First-principles data

| formula | symmetry | system | functional | remark | result | experimental value |
|---|---|---|---|---|---|---|
| rubidium metaborate (RbBO2) | Fd-3m, no. 227 | - | PBEsol | - | net magnetic moment μ 0.00 μB per atom | - |
| ZrIrBe | Pnma, no. 62 | - | r²SCAN | - | net magnetic moment μ 0.00 μB per atom | - |
| KPtSi | Pnma, no. 62 | - | r2SCAN+rVV10, from the optical spectrum | - | free-carrier plasma energy 3.20 eV | - |
| rhodium trifluoride (RhF3) | R-3c, no. 167 | - | r²SCAN | - | average sound velocity v_m 2.78 km/s; fastest elastic wave speed in any crystal direction 5.73 km/s; slowest speed of sound in any crystal direction 1.93 km/s; polycrystalline acoustic impedance 26.2 MRayl; amorphous limit of the lattice thermal conductivity at room temperature from the Cahill model 0.96 W m-1 K-1 | - |
| TlPbBr2Cl | Cmcm, no. 63 | - | r2SCAN+rVV10 | - | net magnetic moment μ 0.00 μB per atom | - |
| LiPtCu2 | P4/mmm, no. 123 | - | PBEsol | - | V/N 12.2 Å³/atom | - |
| HfAu3 | Pmmn, no. 59 | - | r²SCAN | - | V/N 18.0 Å³/atom | - |
| RaHBr | P-6m2, no. 187 | - | HSE06 | - | calculated E_gap 4.04 eV | - |
| Na2PdH2 | I4/mmm, no. 139 | - | anisotropic Eliashberg theory in PBEsol | - | superconducting critical temperature T_c (anisotropic Migdal–Eliashberg) 0.0 K | - |
| Pb4Bi2Se | R-3m | - | HSE06 with spin-orbit coupling | - | HSE06+SOC band gap 0.00 eV; HSE06 topological band gap 0.00 eV | - |
| Ti2Ge2SbTe | P4mm, no. 99 | - | PBEsol | - | ρ(300 K) 30.4 uOhm cm | - |
| tetragonal sodium borohydride | P42/nmc, no. 137 | - | DD-r2SCANH | - | minimum direct energy gap less the fundamental gap with the dielectric-dependent hybrid DD-r²SCANH 0.06 eV | - |
| clinoenstatite-type magnesium metagermanate | - | - | DD-r2SCANH with spin-orbit coupling | - | calculated E_gap 6.40 eV | MgGeO3 (Pbca): optical gap 5.68 eV (polycrystal, 295 K, diffuse reflectance) |
| NbRhP | Pnma, no. 62 | - | r2SCANh | - | largest atomic magnetic moment 0.09 Bohr magnetons; magnetization 0.06 T | - |
| TeSe2 | C2, no. 5 | gap: own, wavelength: 589, thickness: 500 | r2SCAN with independent particles and r2SCAN+D4's gap, where absorption reaches 1 per μm | by direct transitions alone, 0.10 eV above the indirect gap | optical absorption edge taken at α = 1 μm⁻¹ 0.95 eV | - |
| LiLa2N4(N3) | P-1, no. 2 | - | PBE | - | volumetric mass density 4.11 g/cm3; energy above the convex hull of competing phases 155 meV/atom; cohesive energy 5.11 eV atom⁻¹; electronic density of states at the Fermi level N(E_F) 0.25 per eV per atom | - |
| CsNbB2O6 | Cm | - | r2SCAN, of the electrons alone, at long wavelengths | - | refractive index n 1.794; linear birefringence 0.086 | - |
| lithium sulfate (Li2SO4) | P63/m, no. 176 | - | r2SCAN+rVV10 | - | net magnetic moment μ 0.00 μB per atom | - |
| PbTiGeO5 | C2/c, no. 15 | - | r²SCAN | - | V/N 13.0 Å³/atom | - |
| K2Na6Ni3Ga4 | P-3m1, no. 164 | - | r2SCAN+rVV10 | - | volumetric mass density 2.47 g/cm3; energy above the convex hull of competing phases 61 meV/atom; cohesive energy 2.51 eV atom⁻¹; electronic density of states at the Fermi level N(E_F) 0.47 per eV per atom | - |
| In3AlSe4 | R3m, no. 160 | - | r2SCAN+rVV10 | - | net magnetic moment μ 0.00 μB per atom | - |
| NaLaSnSe4 | P21, no. 4 | - | HSE06 | - | calculated smallest direct gap 2.53 eV | - |
| Li2Pt4Be3B | Amm2, no. 38 | - | a learned potential, on a structure that the potential relaxed and DFT didn't | - | volume of the MLFF-optimized structure without DFT optimization 11.40 Å³/atom; ΔE_f with both energy and relaxation from an ML potential instead of DFT -0.605 eV atom⁻¹; ΔE_MLIP vs. competing phases (MLIP-relaxed, not DFT-relaxed) 43 meV/atom | - |
| Tl2BaIn2I6 | I4/mmm | - | r2SCAN+rVV10 | - | formation enthalpy -0.98 eV atom⁻¹ | - |